Simulation summary

rock-salt potassium fluoride by r2SCAN+D4 => volume 18.6 Å^3/atom; vs lab value: volume = 19.11 Å³/atom (diffraction)
InGa2AlO6 (R3), -1.5% uniaxial strain along [1-100] by LDA => volume 9.8 Å^3/atom
NbZr<sub>2</sub>C<sub>3</sub> (P-3m1, #164) by r2SCAN+D3(BJ) => volume 12.3 Å^3/atom
ordered Sn<sub>0.75</sub>Ge<sub>0.25</sub>O<sub>2</sub> (Cmmm, #65) by revPBE => volume 12.0 Å^3/atom